DFT results

We ran r²SCAN+D3(BJ)-ATM on vanadium(IV) oxide(R) and found that its volume is 9.7 Å³/atom. Experimentally, it has a volume of 9.77 Å³/atom (diffraction). We ran DFT-r2SCAN on LaPt4Ge12 (space group Im-3) and found that its density of states within about 0.4 eV of the Fermi level is 0.449 states/eV per atom. We ran DFT-r2SCAN on the (110) facet of tetragonal Fe2PtPd (space group P4/mmm, #123) (9.5 Å thick film) (remark: doubtful: it includes the strain energy of another functional's geometry) and found that its surface energy is 2.11 J/m2. We ran DFT-r2SCAN on hexagonal Au3Ag (space group P-6m2, #187) and found that its formation energy is -0.03 eV/atom. When trigonal ZnNbF6 (space group P312, #149) is calculated with DFT-PBEsol, the bulk modulus is 48 GPa. When an antimony atom occupying a selenium lattice site (SbSe) in orthorhombic Ba4SeTe3 (space group Cmmm, #65) (substitution level 1/4) is calculated with DFT-r2SCAN, the net spin moment of the cell is 1 μB. When monoclinic Sn2GeTe3Se (space group Cm, #8) is calculated with AM05 (remark: doubtful: it includes the strain energy of another functional's geometry), the formation energy is -0.19 eV/atom. We ran DFT-HSE06 on Ti substituting for Ta (site 3 of 3) in Ta3WO6 (space group R3) (1 in 12) (remark: doubtful: the cell isn't fully relaxed) and found that its density of states within about 0.4 eV of the Fermi level is 0.209 states/eV per atom. We ran HISS+SOC on the (110) facet of cubic LiZrRhPb (space group F-43m, #216) (6.9 Å thick film) and found that its theoretical smallest direct gap is 0.184 eV. We ran DFT (LDA) on an indium atom occupying a tin lattice site (InSn) in rhombohedral Ca4Sn3GeN8 (space group R-3m, #166) (substitution level 1/6) (remark: doubtful) and found that its net spin moment of the cell is 0.351 μB and its largest spin moment on one atom is 0.049 μB. When Co11Pb4Si (space group Pm-3m) is calculated with DFT-PBEsol, the shear modulus (Hill average) is 26.37 GPa, the Young's modulus (Hill average) is 75.07 GPa, the elastic constant C11 is 187.6 GPa, the elastic constant C12 is 151.8 GPa, the elastic constant C44 is 34.20 GPa and the highest zone-centre vibration of the computed cell is 260.4 cm⁻¹. When monoclinic PtPd3Se8 (space group C2/m, #12) is calculated with r²SCAN+D3(BJ), the mean distance from Se to its 3 nearest neighbours is 2.520 Å. When the (001) surface of VSn (space group I4/mmm) (22.3 Å film) is calculated with DFT-PBEsol, the density of states within about 0.2 eV of the Fermi level is 0.659 states/eV per atom. We ran DFT-PBEsol on the (110) facet of tetragonal TaFe4Al3 (space group P4/mmm, #123) (4.1 Å thick film) and found that its surface energy is 2.25 J/m2. When HfZr3Pd2 (space group P4mm) is calculated with DFT-PBEsol, the formation energy is -0.50 eV/atom. When monoclinic CoNiAuAgSn4 (space group Cm, #8) is calculated with DFT-PBEsol, the formation energy is -0.16 eV/atom. When the (100) facet of tetragonal In5PAs2Sb2 (space group I-4m2, #119) (6.6 Å thick film) is calculated with DFT-r2SCAN, the mean distance to the nearest neighbour is 2.676 Å, the distance between the film's outermost nuclei is 5.205 Å and the shortest distance between two atoms is 2.562 Å. We ran DFT-PBEsol on a neutral tin monovacancy (VSn) (site 4 of 7) in rhombohedral SnGe (space group R3m, #160) (Sn-rich limit, 42-atom supercell) and found that its formation energy is 0.81 eV. We ran DFT-HSE06 on the (100) surface of Cs2CdAsH (space group P21/m) (7.2 Å film) and found that its ionization energy is 2.47 eV. When Pb2Sn4TeSSe4 (space group Cmmm) is calculated with DFT-PBEsol, the formation energy is -0.42 eV/atom. We ran rVV10 on a neutral Te vacancy (next to 6 Bi) in Ge2Bi2S2Te3 (space group R3m) (36-atom cell) and found that its theoretical gap between filled and empty levels is 0.000 eV. When Ag substituting for Mg in MgZr3Ti2 (space group P4/mmm) (1 in 4) is calculated with r²SCAN+rVV10, the substitution energy is 0.01 eV. When neutral antisite mercury on the selenium sublattice (HgSe) in tetragonal HgZn2SSe2 (space group I-4m2, #119) (30-atom supercell) is calculated with DFT-PBEsol, the theoretical gap between filled and empty levels is 0.312 eV. When a silicon atom occupying a gallium lattice site (SiGa) (5-fold site) in tetragonal EuCuGa3 (space group I4mm, #107) (substitution level 1/15) is calculated with PET-OMat-S (machine-learned potential) (remark: not the ground state), the substitution energy is -0.04 eV. We ran DFT-HSE06 on Ta substituting for Al (site 2 of 2) in SrAl4O7 (space group C2/c) (1 in 8) and found that its substitution energy is 4.24 eV. When monoclinic CaRhFeAsP (space group C2, #5) is calculated with DFT-HSE06, the density of states within about 0.4 eV of the Fermi level is 0.233 states/eV per atom. When a nitrogen atom occupying an oxygen lattice site (NO) (4-fold site) in cubic Zr3TiO8 (space group P-43m, #215) (doped with 12.5% nitrogen) is calculated with TASK, the net spin moment of the cell is 1 μB and the largest spin moment on one atom is 0.273 μB. When a gold atom occupying a nickel lattice site (AuNi) (site 6 of 6) in orthorhombic Ni6Cu7Al (space group Amm2, #38) (doped with 8.33% gold) is calculated with BEEF-vdW, the density of states within about 0.4 eV of the Fermi level is 0.863 states/eV per atom, the net spin moment of the cell is 0.003 μB and the largest spin moment on one atom is 0.001 μB. When rhombohedral Au2CuZn4 (space group R-3m, #166) is calculated with HISS (remark: doubtful), the density of states within about 0.4 eV of the Fermi level is 0.207 states/eV per atom. When a (101)-oriented slab of Mn3N2 (trimanganese dinitride) (approx. thickness 11 Å, Co instead of the outermost Mn) is calculated with DFT-HSE06 (remark: doubtful), the work function is 4.43 eV. When a neutral palladium monovacancy (VPd) (site 3 of 4) in tetragonal HfPd9Sn2 (space group P4/mmm, #123) (24-atom cell, chemical potentials of the pure elements) is calculated with MACE-MPA-0 (machine-learned potential), the formation energy is 1.31 eV. When a neutral Hf-on-Ni antisite (site 3 of 3) in YHf2Ni9 (space group C2/m) (36-atom cell, from the pure elements) is calculated with rMS-RPBEl (remark: doubtful: it includes the strain energy of another functional's geometry), the formation energy is 0.89 eV.